Calculations on Sr5CaCd4 (space group P4/mmm) (-2% biaxial strain in the (001) plane) with GGA-PBEsol yield a V/N of 33.5 Å3/atom.
Calculations on SnPtS2Te2 (space group P2/m) ((001) in-plane biaxial strain of -2.4%) with rev-vdW-DF2 yield a V/N of 24.2 Å3/atom.
Calculations on MgCu2WN4 (space group I-42m) (uniaxial strain ∥ [100]: -1.5%) with PET-MAD-S 1.6 (machine-learned potential) yield a V/N of 11.8 Å3/atom.
Calculations on Pb2HFBr2 (space group P-4m2) with PET-MAD-S 1.6 (machine-learned potential) (remark: doubtful: it relaxed to a cell whose proportions differ from the given one's by over 8%) yield a V/N of 22.2 Å3/atom.
With r2SCAN+D4, we obtain for La2Te2S (space group R-3m) ((0001) in-plane biaxial strain of +3%) a V/N of 37.0 Å3/atom.
With r²SCAN, we obtain for YSc2Al2N5 (space group C2/m) ((001) in-plane biaxial strain of +1%) a V/N of 11.1 Å3/atom.
Calculations on CaRhAs (space group P42/mmc) with TPSS yield a V/N of 25.0 Å3/atom.
Calculations on CoAuCuBi3 (space group P-3m1) with GGA-PBEsol yield a V/N of 21.3 Å3/atom.
Calculations on V2MoCrN4 (space group P-6m2) with GGA-PBEsol yield a V/N of 8.6 Å3/atom.
Calculations on Ta4AlW5 (space group P4/mmm) (-1.2% biaxial strain in the (100) plane) with HSE06 yield a V/N of 16.3 Å3/atom.
Calculations on Sb2Si3S9 (space group P63/m) ((0001) in-plane biaxial strain of +2%) with rev-vdW-DF2 yield a V/N of 26.1 Å3/atom.
Calculations on titanium carbide (space group P63/mmc) (pressurized to 4 GPa) with GGA-PBEsol yield a V/N of 10.4 Å3/atom. When TiC (Fm-3m) at ambient pressure is measured, the volume is 10.13 Å³/atom (diffraction).
Calculations on Cs2KYBr6 (space group P4/mmm) (33% unlike-species pairs, P4/mmm ordering) with SevenNet-0+D3(BJ) (machine-learned potential) yield a V/N of 40.4 Å3/atom.
With PET-OMAD-S (machine-learned potential), we obtain for La4Ge2SSe (space group Cmmm) (pressurized to 0.5 GPa) a V/N of 27.7 Å3/atom.
With GGA-PBEsol, we obtain for TiGeO4 (space group I-4) a V/N of 20.7 Å3/atom.
Calculations on C44H34N2S6 (space group P-1) with rVV10 yield a V/N of 10.0 Å3/atom.
With r²SCAN, we obtain for Sc3PtZn2 (space group P-3m1) a V/N of 18.1 Å3/atom.
Calculations on Pd7Al (space group I4/mmm) ((001) in-plane biaxial strain of +0.8%) with GFN1-xTB (tight binding) yield a V/N of 15.4 Å3/atom.
With PET-OMAD-S (machine-learned potential), we obtain for BaIrO2 (space group Cmcm) ((010) in-plane biaxial strain of +2%) a V/N of 17.4 Å3/atom.
Calculations on C5FeO5 (space group C2/c) ((001) in-plane biaxial strain of -2%) with r2SCAN+D3(BJ) yield a V/N of 14.7 Å3/atom. When unstrained C5FeO5 (C2/c) is measured, the volume is 16.01 Å³/atom (diffraction).
Calculations on Hg2STe (space group Pmc21) with AM05 yield a V/N of 30.3 Å3/atom.
Calculations on HfTi2Cr2N5 (space group R3m) ((10-10) in-plane biaxial strain of -3.6%) with SevenNet-0 (machine-learned potential) yield a V/N of 9.5 Å3/atom.
With r²SCAN, we obtain for LuV4Cu3O12 (space group Im-3) a V/N of 9.6 Å3/atom.
With PET-OMat-S (machine-learned potential), we obtain for MoCo2Pt (space group I4/mmm) a V/N of 13.1 Å3/atom.